Computed values

rock-salt lanthanum antimonide
functional: BEEF-vdW
atomic volume: 35.7 A^3/atom
expt.: volume 34.17 Å³/atom (diffraction)

LaRhO3 (lanthanum rhodate) (Pnma)
functional: r2SCAN meta-GGA
atomic volume: 12.5 A^3/atom
expt.: volume 12.43 Å³/atom (294 K, diffraction)

L21 Co2FeSi
functional: LAK
magnetic moment per atom: 1.50 Bohr magnetons per atom
expt.: saturation moment per atom 1.45 μB (polycrystal, 4.2 K, SQUID magnetometry)

orthorhombic perovskite lanthanum indate
functional: vdW-DF-cx
computed bandgap: 2.92 eV

L12 HfRh3
functional: DFT-LDA
a: 3.864 Å
expt.: a = 3.911 Å (diffraction)

KSi2P3 (C2/c), at the r²SCAN equilibrium geometry
functional: DD-r2SCANH
computed bandgap: 1.94 eV

rutile tin dioxide
functional: r2SCAN0
Debye temperature (ΘD): 574 K
expt.: Debye temperature 563 K (rutile)

blue bronze K3Mo10O30
functional: HSEsol
a: 18.466 Å
unit-cell parameter b: 7.473 Å
cell length c: 9.976 Å
unit-cell angle β: 119.11 deg

dwornikite (NiSO4·H2O)
functional: r2SCANh
computed min. direct gap: 5.00 eV

La4Cu6MnS10 (P-1)
functional: DFT (PBE)
a: 6.625 Å
unit-cell parameter b: 7.312 Å
cell length c: 8.845 Å
angle between the b and c axes: 83.41 deg
unit-cell angle β: 74.33 deg
unit-cell parameter γ: 89.71 deg

C40 VSi2 (P6422)
functional: r2SCAN+rVV10
crystal cohesive energy: 5.35 eV/atom

Y5Si3 (P63/mcm)
functional: MACE-MPA-0 (a learned potential that was trained on PBE), at its own relaxed structure and not DFT's
formation energy: -0.72 eV/atom

hexagonal Mn5Si3 (P63/mcm)
functional: optB86b-vdW
formation energy: -0.34 eV/atom
expt.: formation enthalpy -231 kJ/mol (298 K)

hexagonal Laves phase YOs2
functional: r2SCAN0
Os spin magnetic moment ms: 0.27 Bohr magnetons

FeB-type hafnium monosilicide (Pnma)
functional: HSEsol
atomic volume: 16.6 A^3/atom
expt.: volume 16.97 Å³/atom (diffraction)

monazite lanthanum phosphate
functional: r2SCAN0
elastic constant C33: 194 GPa
elastic constant C44: 49.9 GPa
elastic constant C66: 50.0 GPa

YPtSb (yttrium platinum antimonide) (F-43m)
functional: vdW-DF2
formation energy: -1.17 eV/atom

La2O2(SO4) (C2/c)
functional: DFT (PBEsol)
vL: 5.47 km s⁻¹
shear-wave speed: 2.72 km s⁻¹
Debye temperature (ΘD): 380 K
expt.: Debye temperature 360 K (powder, calorimetric, common value for Y, La and Eu compounds, +/-50 K, heat-pulse calorimetry)

Eu3Sb4S9 (Pnma)
functional: PBE0
atomic volume: 25.0 A^3/atom
expt.: volume 24.77 Å³/atom (diffraction)

La4FeSb2S10 (Pbcm), at the r²SCAN equilibrium geometry
functional: r2SCAN0
computed min. direct gap: 2.93 eV

BaSn2S5 (Pccn)
functional: vdW-DF-cx
formation energy: -0.93 eV/atom

delta-TiH2 (Fm-3m)
functional: BEEF-vdW
a: 4.426 Å
expt.: a = 4.453 Å (powder, 295 K, X-ray diffraction)

Zn2MoO4(TeO3) (P21)
functional: HSE06, corrected for spin-orbit coupling
computed bandgap: 4.87 eV

bunsenite (nickel oxide)
functional: revTPSS
TO phonon frequency at Γ: 389 1/cm
expt.: zone-centre TO phonon 401 cm⁻¹ (NaCl type)